Simulation summary

[hybrid DFT (HSE06)] LaIr2O6 (P-31m): calculated E_g^dir = 0.81 eV
[hybrid DFT (HSE06)] Ruddlesden-Popper Sr2SnO4 (I4/mmm): calculated E_g^dir = 4.96 eV, theoretical density = 5.75 g/cc, energy relative to competing phases = 9 meV per atom; vs expt.: Sr2SnO4 (Cmce): optical gap 4.6 eV (roughly, at an unstated temperature, by optical absorption)
[r²SCAN+rVV10] Sn2ZrSe4 (Pbam), without spin polarization: calculated E_g^dir = 0.72 eV
[hybrid DFT (HSE06)] Ta7LuO19 (P-6c2): calculated E_g^dir = 4.88 eV
[hybrid DFT (HSE06)] ordered Mg0.2Hg0.4Cd0.4Te (I-4m2): calculated E_g^dir = 1.05 eV, calculated band gap including spin-orbit coupling = 0.76 eV
[r²SCAN+U] NiVO3 (P-1): calculated E_g^dir = 1.20 eV
[hybrid DFT (HSE06)] Bi2CaO4 (C2/m): calculated E_g^dir = 3.18 eV, calculated band gap including spin-orbit coupling = 2.81 eV
[hybrid DFT (HSE06)] Pt2SeS (P-4m2): calculated E_g^dir = 1.53 eV, theoretical density = 10.37 g/cc, energy relative to competing phases = 16 meV per atom
[hybrid DFT (HSE06)] AlBaSi5O2N7 (P1): calculated E_g^dir = 5.73 eV
[hybrid DFT (HSE06)] SnHgTl2Se4 (I-42m): calculated E_g^dir = 1.26 eV, calculated band gap including spin-orbit coupling = 1.05 eV; vs expt.: band gap 1.26 eV
[hybrid DFT (HSE06)] La2CaSe4 (I-42d): calculated E_g^dir = 2.61 eV, theoretical density = 5.71 g/cc, energy relative to competing phases = 12 meV per atom
[hybrid DFT (HSE06)] orthorhombic distrontium silicide (Pnma): calculated E_g^dir = 0.82 eV, theoretical density = 3.37 g/cc, energy relative to competing phases = -28 meV per atom
[hybrid DFT (HSE06)] Tm4Si2O7S3 (I41/amd) (remark: 4f levels left out): calculated E_g^dir = 3.66 eV
[hybrid DFT (HSE06)] K4ZnAs2 (R-3m): calculated E_g^dir = 1.49 eV
[hybrid DFT (HSE06)] diamond cubic Si (Fd-3m): calculated E_g^dir = 3.31 eV, theoretical density = 2.32 g/cc, energy relative to competing phases = 0 meV per atom; vs expt.: smallest direct gap 3.4 eV (300 K), density 2.33 g/cm³ (bulk)
[hybrid DFT (HSE06)] Na2MgGeO4 (Pc): calculated E_g^dir = 5.26 eV, calculated band gap including spin-orbit coupling = 5.16 eV
[hybrid DFT (HSE06)] TiBi2O5 (Cmc21): calculated E_g^dir = 3.92 eV
[HSE06+D3] ordered Sn0.8Ge0.2Te0.8Se0.2 (R3m): calculated E_g^dir = 0.34 eV, theoretical density = 6.54 g/cc, energy relative to competing phases = 22 meV per atom
[hybrid DFT (HSE06)] AlMgLa3SrO8 (Amm2): calculated E_g^dir = 4.34 eV, calculated band gap including spin-orbit coupling = 4.19 eV, theoretical density = 6.21 g/cc, energy relative to competing phases = 19 meV per atom
[hybrid DFT (HSE06)] BaCa2N2 (P-3m1): calculated E_g^dir = 2.08 eV
[r²SCAN+U+rVV10] garnet-type Al2Co3Si3O12: calculated E_g^dir = 3.86 eV
[hybrid DFT (HSE06)] BeCaSi2Sb4 (I-4): calculated E_g^dir = 0.91 eV
[hybrid DFT (HSE06)] Fe4Ba4O11 (Amm2): calculated E_g^dir = 2.18 eV
[r²SCANh] CrCaF5 (C2/c): calculated E_g^dir = 4.47 eV, theoretical density = 3.16 g/cc, energy relative to competing phases = 6 meV per atom
[hybrid DFT (HSE06)] Au2CdSiSeS3 (Cm): calculated E_g^dir = 1.80 eV, theoretical density = 6.29 g/cc, energy relative to competing phases = 154 meV per atom
[r²SCAN+U] VLiF3 (R3c): calculated E_g^dir = 2.69 eV
[hybrid DFT (HSE06)] SnSr2 (Pnma): calculated E_g^dir = 0.59 eV
[hybrid DFT (HSE06)] CuPS (Pnma): calculated E_g^dir = 0.74 eV
[hybrid DFT (HSE06)] TiLaNaO4 (P4/nmm): calculated E_g^dir = 4.37 eV
[hybrid DFT (HSE06)] zircon-type bismuth orthovanadate: calculated E_g^dir = 3.87 eV, theoretical density = 6.28 g/cc, energy relative to competing phases = -62 meV per atom; vs expt.: density 6.25 g/cm³ (dreyerite, X-ray)
[hybrid DFT (HSE06)] Al2InP3 (Cc): calculated E_g^dir = 2.50 eV
[hybrid DFT (HSE06)] Ge(TeO3)2 (P21/c): calculated E_g^dir = 5.45 eV